## LiCs₂SbCl₆ (P4/mmm, no. 123)
PET-OMat-S (machine-learned potential) results
cell volume per atom: 32.3 Å^3/atom

## ordered ZnS₀.₅Se₀.₅ (P3m1, no. 156), +1% (112̄0) biaxial strain
DFT (PBEsol) results
average electron effective mass: 0.13 m_e

## cubic perovskite CdCsF₃ (Pm3̄m, no. 221), -0.8% (001) biaxial strain
HSE06 hybrid DFT results
computed band gap Eg: 5.43 eV

## CuSe₂NbO₇ (Cmcm, no. 63)
LDA+U results
cell volume per atom: 12.4 Å^3/atom

## NbC (F-43m)
DFT (PBEsol) results
average DOS within approximately ±0.2 eV of the Fermi level: 0.488 states/eV per atom
average Fermi velocity: 5.454 10⁵ m/s

## ordered Hf₀.₅Ti₀.₅Se₂ (P2₁/m, no. 11), P21/m site ordering, fraction of unlike pairs = 50%
r2SCAN meta-GGA results
remark: doubtful: it includes the strain energy of another functional's geometry
ΔHf: -1.28 eV per atom

## Ba2CaWO6 (I4/m)
DFT (PBEsol) results
average electron effective mass: 0.81 m_e

## Cd₃Se₂Te (P6₃mc, no. 186)
PET-OMAD-S+D3(BJ) (machine-learned potential) results
cell volume per atom: 29.1 Å^3/atom

## MgSn2Cd2S5 (Imm2), -0.8% biaxial strain in the (010) plane
PET-OMat-S (machine-learned potential) results
cell volume per atom: 21.7 Å^3/atom

## RuSr₂O₂S₂ (I4/mmm, no. 139), biaxially strained by +1.5% in the (110) plane, cell otherwise fixed
CHGNet 0.3.0 (machine-learned potential) results
elastic strain energy: 3.163 meV per atom
average in-plane stress (σxx + σyy)/2 (tensile > 0): 1.749 GPa

## RbLiSe (F-43m)
SevenNet-l3i5 (machine-learned potential) results
remark: without LO-TO splitting
ω_max(Γ): 141 cm⁻¹

## Fe3Ni3Si2 (Pmmm), +2% biaxial strain in the (100) plane, other dimensions held
DFT (PBE) results
mean nearest-neighbor separation: 2.492 Å
shortest bond length from Fe to its first coordination sphere: 2.483 Å
maximum first-shell bond length around iron: 2.615 Å

## GdCuSb (P63/mmc)
PET-OMat-S (machine-learned potential) results
frequency of the lowest Γ-point optical mode (negative values denote imaginary frequencies): 51.72 cm⁻¹

## vacancy-ordered double perovskite Cs2SnBr6 (Fm-3m)
DFT (PBEsol) results
average electron effective mass: 0.34 m_e

## B2 AlRu (Pm3̄m, no. 221)
DFT (PBE) results
average DOS within approximately ±0.2 eV of the Fermi level: 0.820 states/eV per atom
average Fermi velocity: 5.397 10⁵ m/s

## InB3N4 (P-6m2)
DFT (PBE) results
density: 3.744 g cm⁻³
mean nearest-neighbor separation: 1.624 Å
lattice parameter a: 3.229 Å
lattice parameter c: 9.982 Å
mean radius of the first coordination shell around the boron site: 1.767 Å

## Sc2GaN3 (P-3m1), on the lattice of Sc2InN3
DFT (PBE) results
mean nearest-neighbor separation: 2.282 Å
Ga-site bond length averaged over the 6 nearest neighbours: 2.260 Å

## HfSnPtSe6 (P3m1), on the lattice of HfTiPtSe6
PBE+D3(BJ) results
mean nearest-neighbor separation: 2.609 Å
Sn-site bond length averaged over the 6 nearest neighbours: 2.679 Å

## B2 RuSc (Pm3̄m, no. 221)
DFT (PBEsol) results
average DOS within approximately ±0.2 eV of the Fermi level: 0.903 states/eV per atom
average Fermi velocity: 5.296 10⁵ m/s

## gallium tantalum niobium nitride (Ga₂TaNbN₄) (P6̄m2, no. 187), P6̄m2 site ordering, fraction of unlike pairs = 20%
DFT-LDA results
remark: doubtful: it includes the strain energy of another functional's geometry
total energy minus that of the P6̄m2 configuration in which 40% of pairs are unlike: 137.3 meV per atom

## PbFCl (P6₃/mmc, no. 194), -0.5% strain applied along the [0001] axis
SCAN results
computed band gap Eg: 3.74 eV
observed: unstrained PbFCl (P4/nmm): band gap = 5.2 eV (single crystal, reflection spectroscopy)

## rock-salt MgSe (Fm-3m)
DFT (PBEsol) results
cell volume per atom: 20.3 Å^3/atom

## monoclinic TaLaO₄ (P2₁/c, no. 14)
r²SCAN+rVV10 results
remark: doubtful: it includes the strain energy of another functional's geometry
ΔHf: -3.61 eV per atom

## intermetallic TiAlNb₅Ru₇ (Amm2, no. 38)
DFT (PBE) results
maximum first-shell bond length around niobium: 3.351 Å

## ordered Cd₀.₅Zn₀.₅Se (R3m, no. 160)
rev-vdW-DF2 results
cell volume per atom: 26.5 Å^3/atom

## PdPt₇GeSi₇ (Pm, no. 6)
rSCAN results
remark: doubtful: it includes the strain energy of another functional's geometry
ΔHf: -0.62 eV per atom

## PtNiAl3 (P3m1), +2% biaxial strain in the (0001) plane
DFT (PBE) results
cell volume per atom: 15.6 Å^3/atom

## rock-salt NiO
DFT (PBEsol) results
remark: not the ground state; doubtful
net magnetic moment μ: 0.34 μB/atom

## ScGaAl2N4 (Cm), -4.5% uniaxial strain along [010]
DFT (PBEsol) results
average electron effective mass: 0.30 m_e

## Zn5S3Te2 (R3m), -1% uniaxial strain along [11-20]
PET-MAD-S 1.6 (machine-learned potential) results
elastic strain energy: 0.672 meV per atom
uniaxial stress σ (positive in tension): -0.871 GPa

## nickel aluminum oxide (Ni₂AlO₄) (Fd3̄m, no. 227)
HSE06 hybrid DFT results
highest spin magnetic moment among all atomic sites: 1.493 μ_B

## ordered Sn₀.₅Si₀.₅O₂ (F4̄3m, no. 216)
DFT (PBE) results
frequency of the lowest Γ-point optical mode (negative values denote imaginary frequencies): -126.5 cm⁻¹